Simulation summary

CsORb (space group F-43m); HSE06; calculated electronic band gap: 2.69 eV
FeO (space group Cmc2₁), keeping the CoO lattice; SCAN+rVV10; DOS near E_F (about ±0.4 eV): 0.683 states/eV per atom; largest atomic spin magnetic moment: 3.565 μ_B; vs observed: FeO (Fm-3m): ordered moment = 4.03 μB (for Fe, for the composition Fe₀.₉₉O, at 8 K, by neutron diffraction, on a powder)
BRh₆Sc₂ (space group Fm-3m), keeping the Ti₂Rh₆B lattice; PBEsol; electron-phonon interaction constant lambda: 0.235; mean free path l_e of conduction electrons at room temperature: 11.08 nm
GaI₂InSe₂ (space group Cm), (010)-plane biaxial strain: +1.5%; LDA; V/N: 31.9 A^3/atom
MgZr3Zn2NiAl2 (space group Amm2); PET-OMat-S (machine-learned potential); bulk modulus B_0: 101 GPa
AlOPSeTe₂ (space group P1); LDA (remark: doubtful: it includes the strain energy of another functional's geometry); heat of formation: -0.68 eV atom⁻¹
TlCuHfSe3 (space group Cmcm); HSE06; calculated smallest direct gap: 1.176 eV
Ru5Cu (space group P-6m2); OFR2; DOS near E_F (about ±0.2 eV): 0.849 states/eV per atom
Cr₂MgO₆Sn (space group R3), keeping the MnCr₂SnO₆ lattice; MACE-MPA-0 (machine-learned potential) (remark: without LO-TO splitting); maximum zone-center phonon frequency (no LO-TO splitting): 631 cm-1
F₃Mn (space group Pm-3m); LDA; largest atomic spin magnetic moment: 3.865 μ_B; vs observed: F3Mn (monoclinic, C2/c): ordered moment = 4 μB (for Mn, neutron diffraction)
AgScIrPt (space group F-43m); PET-MAD-S 1.6 (machine-learned potential) (remark: without LO-TO splitting); maximum zone-center phonon frequency (no LO-TO splitting): 233 cm-1
AlGeSi6 (space group R3); HSE06 (remark: doubtful: it includes the strain energy of another functional's geometry); heat of formation: 0.22 eV atom⁻¹
PRhTa (space group P-62m); MACE-MPA-0 (machine-learned potential); V/N: 14.3 A^3/atom
MgMoN₂ (space group P6₃/mmc), [0001]–[11-20] shear strain: +2.25%; vdW-DF; E_strain: 2.528 meV atom⁻¹; τ_shear: 3.549 GPa
B₄VZr₂ (space group Immm), (001)-plane biaxial strain: +2.4%; r²SCAN+rVV10; DOS near E_F (about ±0.2 eV): 0.478 states/eV per atom; E_strain: 15.22 meV atom⁻¹; ⟨σ_∥⟩ (tension positive): 9.101 GPa
Se₃TeWZr (space group P3m1); rVV10; shear modulus (VRH average): 25.94 GPa; E_VRH: 63.55 GPa; stiffness matrix element C11: 104.7 GPa; stiffness matrix element C12: 18.28 GPa; stiffness matrix element C13: 17.26 GPa; stiffness matrix element C33: 50.85 GPa